First-principles data

Q: What does DFT (PBEsol) give for ZrTaCu$_2$ [P4mm, #99]?
A: The atomic volume is 15.6 Å3/atom.

Q: What does DFT (PBEsol) give for Li2BiNbO6 [R3] (-1% biaxial strain in the (0001) plane)?
A: The atomic volume is 10.9 Å3/atom.

Task: estimate the PBE+D3 result for β-gallium monosulfide [P6$_3$/mmc, #194] (-2.25% (0001) biaxial strain).
Answer: atomic volume 21.5 Å3/atom
Experimentally, unstrained GaS (P63/mmc) has a volume of 21.57 Å³/atom (diffraction).

Task: estimate the optB88-vdW result for WHf$_2$SiO$_8$ [P3m1, #156] (at 2 GPa).
Answer: atomic volume 24.9 Å3/atom

Task: estimate the PW91 result for GaAlB2N4 [P1] (P1 order with 58% unlike pairs).
Answer: atomic volume 9.2 Å3/atom

Task: estimate the DFT (PBE) result for GeTiO$_4$ [Cmmm, #65].
Answer: atomic volume 10.3 Å3/atom

Q: What does PET-MAD-S 1.6 (machine-learned potential) give for ordered Cd$_{0.5}$Zn$_{0.5}$Se$_{0.5}$Te$_{0.5}$ [R3m, #160]?
A: The atomic volume is 28.7 Å3/atom.

Q: What does PET-OMat-S (machine-learned potential) give for Sb$_2$AlAs$_3$ [P3m1, #156]?
A: The atomic volume is 32.2 Å3/atom.

Task: estimate the PET-OMat-S (machine-learned potential) result for Sc$_4$C$_3$ [R$\bar{3}$m, #166].
Answer: atomic volume 16.1 Å3/atom

Q: What does SevenNet-l3i5 (machine-learned potential) give for TiW2NbC4 [Pmm2] (at 5 GPa)?
A: The atomic volume is 10.5 Å3/atom.

Task: estimate the DFT (PBE) result for ZrOHCl [Pmm2, #25] (-1.6% (001) biaxial strain).
Answer: atomic volume 14.0 Å3/atom

Q: What does r2SCAN+D3(BJ) give for Sn2S3Se [P3m1]?
A: The atomic volume is 23.5 Å3/atom.

Task: estimate the SevenNet-0 (machine-learned potential) result for GeHf$_5$N$_8$ [Pm, #6].
Answer: atomic volume 15.3 Å3/atom

Q: What does DFT-LDA give for Bi2NbS3 [P-3m1] (at 1 GPa)?
A: The atomic volume is 20.8 Å3/atom.

Q: What does DFT (PBE) give for MoAg [Cmmm, #65] (+1% (100) biaxial strain)?
A: The atomic volume is 16.5 Å3/atom.

Task: estimate the DFT (PBEsol) result for ordered Hf$_{0.25}$Ti$_{0.75}$Si [Pm, #6].
Answer: atomic volume 15.1 Å3/atom

Q: What does r2SCAN meta-GGA give for ordered Sn$_{0.5}$Ge$_{0.5}$N [I$\bar{4}$2d, #122] (at 4 GPa)?
A: The atomic volume is 13.9 Å3/atom.

Q: What does BLYP give for Ag$_2$PdAl [P3m1, #156] (at 2.5 GPa)?
A: The atomic volume is 17.5 Å3/atom.

Task: estimate the RPBE result for C14 Laves phase TiFe2 [P63/mmc] (-1.6% biaxial strain in the (0001) plane) (remark: doubtful).
Answer: atomic volume 12.9 Å3/atom
Experiment gives unstrained TiFe2 (P63/mmc) a volume of 12.89 Å³/atom (diffraction).

Q: What does DFT (PBEsol) give for WMoO6 [Pmm2] (-2% biaxial strain in the (010) plane)?
A: The atomic volume is 13.5 Å3/atom.

Q: What does PBE+D3(BJ) give for hexagonal W3ReSe8 [P-6m2] (+1.6% uniaxial strain along [11-20])?
A: The atomic volume is 19.9 Å3/atom.

Q: What does DFT (PBEsol) give for Pd$_2$Au$_3$Cu$_2$Si$_3$ [P2/m, #10] (+0.8% uniaxial deformation along [010])?
A: The atomic volume is 15.2 Å3/atom.

Task: estimate the r2SCAN meta-GGA result for A15 Ti3Ir [Pm-3n] (-2% biaxial strain in the (111) plane).
Answer: atomic volume 15.5 Å3/atom
When unstrained Ti3Ir (Pm-3n) is measured, the volume is 15.71 Å³/atom (diffraction).

Task: estimate the PET-OMat-S (machine-learned potential) result for ordered Hf$_{0.5}$Zr$_{0.5}$O$_2$ [P$\bar{4}$m2, #115].
Answer: atomic volume 11.4 Å3/atom

Q: What does BLYP give for CrV$_3$O$_6$ [R3, #146]?
A: The atomic volume is 10.3 Å3/atom.

Q: What does PET-OMat-S+D3(BJ) (machine-learned potential) give for MgSiN2 [P3m1]?
A: The atomic volume is 10.8 Å3/atom.

Q: What does r2SCAN+D3(BJ) give for In2SeS [P3m1]?
A: The atomic volume is 28.0 Å3/atom.

Q: What does DFT (PBE) give for InGaS3 [R3c]?
A: The atomic volume is 20.7 Å3/atom.

Q: What does SevenNet-0 (machine-learned potential) give for PtCoSi [F$\bar{4}$3m, #216]?
A: The atomic volume is 14.1 Å3/atom.

Task: estimate the PET-OMat-S+D3(BJ) (machine-learned potential) result for ordered In$_{0.75}$Ga$_{0.25}$Se$_{0.75}$S$_{0.25}$ [P3m1, #156] (-1.5% (0001) biaxial strain).
Answer: atomic volume 26.9 Å3/atom

Q: What does DFT (PBE) give for rock-salt hafnium(III) nitride [Fm$\bar{3}$m, #225]?
A: The atomic volume is 11.7 Å3/atom.
In experiments on HfN (Fm-3m), the volume is 11.53 Å³/atom (diffraction).

Q: What does r2SCAN+D3(BJ) give for Cu$_2$ZnSnO$_4$ [P4mm, #99] (at 4.5 GPa)?
A: The atomic volume is 12.5 Å3/atom.